We ran r2SCAN on the (10-17) surface plane of YTi4N5 (R-3m, no. 166) and found that its work function is 2.28 eV.
When the (2 1 1) surface plane of Sc2BiTe (Pbcm, no. 57) is calculated with r²SCAN+rVV10, the work function is 2.91 eV.
When Zn3Te2Se (Cc, no. 9) is calculated with HSE06, the calculated band gap is 2.23 eV.
We ran r2SCAN on the (1 1 0) surface plane of Be8Cd8Si16BiAs31 (P1, no. 1) (remark: may be polar) and found that its surface energy is 0.72 J/m2.
When a neutral Te vacancy in Cs2HgTe (Fm-3m) is calculated with r²SCANh, the change of the net moment by a vacancy is 0.00 μB.
We ran the study of doping limits (r²SCAN+rVV10, against HSE06's band edges) on LiCuGa2Te4 (I-4, no. 82) and found that its n-type doping limit below the conduction-band bottom is 0.83 eV and its p-type doping limit above the valence-band top is -0.03 eV.
We ran r2SCAN on the (0 1 -2) surface plane of Ga31SbO48 (P1, no. 1) and found that its surface energy is 1.24 J/m2.
We ran r²SCAN+rVV10 on TlBrCl (Fmm2, no. 42) and found that its binding energy of a hydrogen-like acceptor is 183.5 meV, its orbital radius of a hydrogen-like acceptor is 4.8 Å and its static permittivity that screens a point charge is 9.9.
We ran HSEsol on PbGe26Te27 (Fm-3m, no. 225) and found that its density is 6.57 g/cm³ and its energy above competing phases is 35 meV/atom.
When Cs2GaF5 (Pnma, no. 62) is calculated with r²SCAN+rVV10, the bulk modulus is 39 GPa.
When Ga7OsTa8F48 (P1, no. 1) is calculated with r2SCAN, the formation energy is -2.97 eV/atom.
We ran r2SCAN on In8Cr(PF6)7F6 (P1, no. 1) (remark: the magnetic order is undecided) and found that its magnetic moment is 0.02 μB/atom.
We ran HSE06 on Hg8Cd7WTe8S8 (P1, no. 1) and found that its calculated band gap is 0.62 eV.
We ran HSE06 on MgSb2O6 (P42/mnm, no. 136) and found that its complexity factor of the electrons in HSE06 is 1, its electron mass in HSE06, in the lightest direction is 0.29 mₑ, its electron mass in HSE06, in the heaviest direction is 0.34 mₑ, its least vertical distance from the electrons' band to the next, near its edge, in HSE06 is 2.1 eV, its assured complexity factor of the electrons in HSE06 is 1 and its assured density-of-states mass of the electrons in HSE06 is 0.31 mₑ.
When the (021) surface of Cu2ZnSnTe3Se (Cm) is calculated with r2SCAN, the surface energy is 0.36 J/m2.
We ran r2SCAN on TiNiSi-type MnNiSi and found that its magnetic moment is 1.02 μB/atom. Measurements on it find a saturation moment per atom of 0.8733 μB (saturation magnetization).